First-principles data

Q: What does revPBE give for β-sodium disulfide?
A: The formation energy from the elements is -0.81 eV atom⁻¹.
Experiment gives it a formation enthalpy of -398 kJ/mol (powder, 298.15 K, experimental value quoted from the National Bureau of Standards tables).